Computed values

Na2AgBr3 (space group Immm)
functional: r2SCAN+D4
electron effective mass m*: 0.32 m_e

In2B3As2Sb3 (space group Imm2)
functional: PET-MAD-S 1.6 (machine-learned potential)
polycrystalline shear modulus in the Voigt-Reuss-Hill approximation: 36.90 GPa
Hill-averaged Young's modulus: 94.65 GPa
VRH Poisson's ratio: 0.282
empirically predicted hardness HV: 5.572 GPa
aggregate compressional wave velocity VP: 4.527 km s⁻¹
transverse wave speed cT in a polycrystalline solid: 2.493 km s⁻¹

SrO2 (space group Immm), -2% uniaxial strain along [100]
functional: PBEsol
remark: without LO-TO splitting
ω_max(Γ): 902 1/cm
experiment: unstrained SrO2 (I4/mmm): highest zone-centre phonon 865 cm⁻¹ (powder, Raman)

TiCu2Ga (space group P4/mmm)
functional: PBEsol
lowest zone-center optical phonon frequency (negative if imaginary): 126.4 1/cm
phonon contribution to the basal-plane electrical resistivity at room temperature: 33.68 μΩ·cm
c-axis electron-phonon resistivity at room temperature: 16.55 μΩ·cm
λe-ph: 0.501
electronic MFP λe (T = 300 K): 3.212 nm

AgCuGa2Se4 (space group I-42m)
functional: r2SCAN
lowest zone-center optical phonon frequency (negative if imaginary): 45.98 1/cm
direction-averaged lattice contribution to the thermal conductivity at room temperature: 2.486 W m⁻¹ K⁻¹
κph ∥ c at room temperature: 2.044 W m⁻¹ K⁻¹
Tr(κL)/3 at room temperature with zero isotopic mass variance: 2.505 W m⁻¹ K⁻¹

ordered MgAl0.5Ga1.5O4 (space group R-3m), +4.5% shear deformation between [11-20] and [1-100]
functional: r2SCAN
average nearest-neighbor distance: 1.948 Å
shortest Al–neighbor distance in the first coordination shell: 1.928 Å
d_max from Al to its first coordination shell: 1.939 Å

CaSnF6 (space group Fm-3m), under 4 GPa pressure
functional: r2SCAN
mean atomic volume: 17.7 Å³ per atom

LaAu3Cu2 (space group P6/mmm)
functional: r2SCAN+rVV10
electronic density of states near the Fermi level (within about 0.2 eV): 0.645 states/eV per atom

OsGaCl6 (space group R-3m)
functional: r2SCAN
remark: not the ground state; doubtful: two programs disagree under PBEsol
length of lattice vector a: 12.20 Å

NbGe2 (space group Fddd)
functional: PBEsol
aggregate compressional wave velocity VP: 5.823 km s⁻¹
transverse wave speed cT in a polycrystalline solid: 3.387 km s⁻¹
Debye temperature ΘD from the average sound velocity: 444.3 K

tetragonal ZrO2, +1.5% shear deformation between [100] and [001]
functional: vdW-DF2
computed band gap: 3.99 eV
experiment: unstrained ZrO2 (tetragonal, P42/nmc): band gap 5.8 eV

Mo2S3Se (space group P3m1)
functional: LDA
remark: doubtful: it includes the strain energy of another functional's geometry
E_form: -1.11 eV/atom